{"compound": "V4S7Se", "space_group": "R3m", "method": "SevenNet-l3i5 (machine-learned potential)", "bulk modulus [GPa]": 34}
{"compound": "rhombohedral Be3CdS3Se", "space_group": "R3m", "system": "on the lattice of Be3ZnS3Se", "method": "DFT (PBEsol)", "mean distance to the nearest neighbour [Å]": 2.114, "mean distance from the Cd site to its 4 nearest neighbours [Å]": 2.470}
{"compound": "tetragonal Mg2SSe", "space_group": "P-4m2", "method": "revPBE", "theoretical smallest direct gap [eV]": 2.775}
{"compound": "cubic LaCoO3", "space_group": "Pm-3m", "system": "at 7.5 GPa", "method": "r2SCAN+rVV10", "density of states within about 0.2 eV of the Fermi level [states/eV per atom]": 0.792, "spin polarisation near the Fermi level [%]": -80.60}
{"compound": "cubic Cr4GaSe8", "space_group": "F-43m", "method": "DFT (PBEsol)", "net moment [μB per atom]": 0.08}
{"compound": "Ni3Pd", "space_group": "P63/mmc", "experiment": "Ni0.75Pd0.25 (alloy, Fm-3m): saturation moment per atom = 0.59 μB", "method": "DFT (PBEsol)", "net moment [μB per atom]": 0.56}
{"compound": "Pb3S2Se", "space_group": "Immm", "system": "-0.75% uniaxial strain along [100]", "method": "DFT (PBEsol)", "lattice constant a [Å]": 4.186, "lattice constant b [Å]": 5.980, "lattice constant c [Å]": 12.72, "density [g/cm³]": 7.975, "mean distance to the nearest neighbour [Å]": 2.952, "shortest distance from Pb to its first shell of neighbours [Å]": 2.939}
{"compound": "trigonal NbMoN2", "space_group": "P3m1", "system": "+2.25% shear strain between [1-100] and [0001]", "method": "DFT (PBEsol)", "density of states within about 0.2 eV of the Fermi level [states/eV per atom]": 0.330}
{"compound": "cubic CsKTeCl6", "space_group": "F-43m", "system": "+3% biaxial strain in the (111) plane", "method": "vdW-DF-C09", "volume [Å³ per atom]": 29.0}
{"compound": "AlTaSe2Te2", "system": "sheet, -3% uniaxial strain along a shortest lattice vector", "method": "DFT (PBE)", "remark": "doubtful", "work function [eV]": 4.73}
{"compound": "orthorhombic Nb2AsP", "space_group": "Imm2", "method": "optB88-vdW", "remark": "doubtful", "density of states within about 0.2 eV of the Fermi level [states/eV per atom]": 0.206}
{"compound": "SrLuAl4Ge4", "space_group": "P2/m", "method": "WC", "remark": "doubtful: it includes the strain energy of another functional's geometry", "energy of formation [eV per atom]": -0.42}
{"compound": "GaAlN2", "space_group": "P3m1", "system": "+1% biaxial strain in the (0001) plane, other dimensions held", "method": "DFT (PBEsol)", "mean distance to the nearest neighbour [Å]": 1.921, "shortest distance from Al to its first shell of neighbours [Å]": 1.907, "longest distance from Al to its first shell of neighbours [Å]": 1.922}
{"compound": "orthorhombic YTaO4", "space_group": "Pmn21", "experiment": "YTaO4 (P2/c): volume = 12.22 Å³/atom (diffraction)", "method": "SevenNet-0 (machine-learned potential)", "volume [Å³ per atom]": 22.6}
{"compound": "orthorhombic VWO5", "space_group": "Pmn21", "system": "-2.4% biaxial strain in the (001) plane", "method": "r2SCAN meta-GGA", "volume [Å³ per atom]": 12.5}
{"compound": "orthorhombic WMoO6", "space_group": "Pmn21", "system": "-1% biaxial strain in the (010) plane", "method": "rev-vdW-DF2", "volume [Å³ per atom]": 12.7}
{"compound": "monoclinic SnZr2O6", "space_group": "C2", "method": "DFT (PBEsol)", "bulk modulus [GPa]": 4}
{"compound": "orthorhombic SiGe", "space_group": "Pmma", "system": "+1.2% biaxial strain in the (100) plane", "experiment": "Si0.5Ge0.5 (diamond-type random alloy, Fd-3m): highest zone-centre phonon = 490 cm⁻¹ (film, 300 K, Raman scattering)", "method": "Tersoff (force field)", "remark": "without LO-TO splitting", "top optical phonon [cm⁻¹]": 503}
{"compound": "orthorhombic Cs2S3", "space_group": "Cmc21", "method": "PW91", "hole mass (harmonic mean over directions) [m_e]": 3.394}
{"compound": "Bi2Sb2Se3Te3", "space_group": "Cm", "method": "PET-MAD-S 1.6+D3(BJ) (machine-learned potential)", "shear modulus (Hill average) [GPa]": 16.76, "Young's modulus (Hill average) [GPa]": 42.74}
{"compound": "SnSe", "system": "sheet", "method": "DFT (PBEsol)", "lattice constant a [Å]": 4.238, "lattice constant b [Å]": 4.239, "mean distance to the nearest neighbour [Å]": 2.687, "height between the outermost atoms [Å]": 2.710, "shortest distance from Sn to its first shell of neighbours [Å]": 2.687, "longest distance from Sn to its first shell of neighbours [Å]": 3.016}
{"compound": "rhombohedral SrPbF4", "space_group": "R-3m", "system": "-1% biaxial strain in the (0001) plane", "method": "DFT (PBE)", "strain normal to the (0001) plane [%]": 1.035}
{"compound": "LiPbSn", "space_group": "P63/mmc", "method": "AM05", "remark": "doubtful", "density of states within about 0.2 eV of the Fermi level [states/eV per atom]": 0.462}
{"compound": "monoclinic CoZnO2", "space_group": "Cm", "system": "-2.25% biaxial strain in the (001) plane", "method": "DFT (PBEsol)", "volume [Å³ per atom]": 11.2}
{"compound": "HgCd3S4", "space_group": "P3m1", "method": "Stillinger-Weber (force field)", "volume [Å³ per atom]": 24.9}
{"compound": "cubic LaZn", "space_group": "Pm-3m", "experiment": "volume = 26.37 Å³/atom (diffraction)", "method": "r2SCAN meta-GGA", "volume [Å³ per atom]": 26.5}
{"compound": "rhombohedral In3GaO6", "space_group": "R3", "method": "DFT (PBEsol)", "volume [Å³ per atom]": 11.9}
{"compound": "orthorhombic Mg2Zn3O5", "space_group": "Imm2", "method": "MACE-MPA-0+D3(BJ) (machine-learned potential)", "remark": "without LO-TO splitting", "top optical phonon [cm⁻¹]": 569}
{"compound": "monoclinic Pt2Ni2GeSi3", "space_group": "Pm", "method": "DFT-LDA", "remark": "doubtful: it includes the strain energy of another functional's geometry", "energy of formation [eV per atom]": -0.58}
{"compound": "MgTe", "space_group": "Fm-3m", "system": "-2% uniaxial strain along [111]", "experiment": "unstrained MgTe (F-43m): band gap = 3.6 eV", "method": "HSE06@PBE", "theoretical smallest direct gap [eV]": 3.094}
{"compound": "tetragonal Pb2ZrTiO6", "space_group": "P4mm", "method": "DFT (PBEsol)", "lattice constant a [Å]": 3.994, "lattice constant c [Å]": 8.414, "density [g/cm³]": 8.035, "mean distance to the nearest neighbour [Å]": 2.066}
{"compound": "tetragonal ZrTi4N5", "space_group": "I4/m", "system": "-1% biaxial strain in the (001) plane", "method": "revPBE", "density of states within about 0.2 eV of the Fermi level [states/eV per atom]": 0.410}